Compound	Symmetry	Case	Theory	Result	lab value
HfSiO4	Cmmm	(010) surface, 6.6 Å film	HSE06@PBE	electron affinity 4.5 eV	-
tetragonal AsCdCo (100) surface	P4/nmm	4.0 Å film	PBEsol	density of states within about 0.2 eV of the Fermi level 0.973 states/eV per atom; spin polarisation near the Fermi level -45.80 %; largest spin moment on one atom 0.791 μB	-
cubic Ag2Mg	Fd-3m	-	PET-OMat-S (machine-learned potential)	formation energy -0.1 eV/atom	-
Mo	Im-3m	-	r²SCAN	lattice constant a 3.150 Å; density 10.20 g/cm³; mean distance to the nearest neighbour 2.728 Å; shortest distance between two atoms 2.728 Å	a = 3.15 Å, density = 10.2 g/cm³ (bc cubic, 293 K)
CuSe2	Pnnm	S substituting for Se, 25% S	PBEsol	density of states within about 0.4 eV of the Fermi level 0.457 states/eV per atom	-
orthorhombic Mo2Ti (010) surface	Fmmm	6.9 Å film	PBE	surface energy 2.5 J/m2	-
HgZnTe2	R3m	(11-20) surface, 11.3 Å film	HSE06	calculated smallest direct gap 1.478 eV	-
trigonal ordered Ge0.5SiSn0.5C	P3m1	-	PBEsol	formation energy 0.5 eV/atom	-
9R-ZnS	R3m	(11-20) surface, 7.5 Å film	PBE	ionization energy 6.3 eV	ZnS (phase not stated): ionisation energy = 7.6 eV
tetragonal CdMg2Se4Sn	P4/mmm	Al at the Cd position (Al_Cd), 1 in 4	PBEsol	density of states within about 0.4 eV of the Fermi level 0.110 states/eV per atom	-
monoclinic B6NP5	Cm	neutral missing B atom (v_B) (site 2 of 4), 36-atom cell	r²SCAN	largest shift of a host atom 0.337 Å	-
α-tin monoselenide	Pnma	2D form, 2 layers	LDA	ionization energy 4.6 eV	SnSe (orthorhombic (GeS-type, Pnma)): ionisation energy = 4.92 eV ((100) face, XPS secondary cut-off)